Computed values

Compound; Space group; System; Method; Minimum direct G0W0 band gap (HSE06 starting point) [eV]; Difference between the lowest direct and fundamental band gaps (E_dir − E_g) from G₀W₀ on top of HSE06 [eV]; expt.
Al₂S₃ (aluminum sulfide); I-42d, no. 122; start: HSE06; G₀W₀@HSE06; 6.76; 0.00; Al2S3 (α, P61): band gap 4.1 eV (300 K)
HgCd₄Te₅; R3m, no. 160; -; G₀W₀@HSE06; 1.31; 0.00; HgCd4Te5 (alloy, F-43m): band gap 1.05 eV (300 K, optical transmission)
Rb₂CdOF₂; Immm, no. 71; -; G₀W₀@HSE06; 4.65; 0.76; -
CsSc₃In₃(NO₂)F₂₀; P-1, no. 2; start: HSE06; G₀W₀@HSE06; 9.27; 0.04; -